First-principles data

formula  symmetry  functional  volume [Å³/atom]  measured
SiPt  Pm-3m  BLYP  15.7  SiPt (Pnma): volume 14.79 Å³/atom (diffraction)
Rb2HfI6  R-3  HSE06+D3  44.2  -